cubic Hg3Te2Cl2 (I213) by DFT (PBEsol) (remark: without LO-TO splitting) → ω_max(Γ) 182 cm^-1
tetragonal PdAuSn4 intermetallic (P4/mmm) by MACE-MPA-0 (machine-learned potential) (remark: without LO-TO splitting) → ω_max(Γ) 136 cm^-1
t-selenium, -0.75% uniaxial strain along [1-100] by rVV10 (remark: doubtful: it relaxed to a cell whose proportions differ from the given one's by over 8%; without LO-TO splitting) → ω_max(Γ) 193 cm^-1 [expt.: unstrained Se (trigonal, P3121): highest zone-centre phonon = 237 cm⁻¹ (A1 Raman)]
InGa2BP4 (R3m) by MACE-MPA-0 (machine-learned potential) (remark: without LO-TO splitting) → ω_max(Γ) 577 cm^-1
orthorhombic HfSn2GeO8 (Cmm2) by DFT (r2SCAN) (remark: without LO-TO splitting) → ω_max(Γ) 796 cm^-1
rhombohedral CdAt2 (R-3m), at 2 GPa by HSE06+D3 (remark: without LO-TO splitting) → ω_max(Γ) 128 cm^-1
Sc4Pd3PtBi4 (P-43m) by DFT (PBEsol) (remark: without LO-TO splitting) → ω_max(Γ) 223 cm^-1
antifluorite lithium oxide, -0.5% uniaxial strain along [001] by DFT (PBEsol) (remark: without LO-TO splitting) → ω_max(Γ) 545 cm^-1 [expt.: unstrained Li2O (antifluorite, Fm-3m): highest zone-centre phonon = 520 cm⁻¹ (powder, Raman spectroscopy)]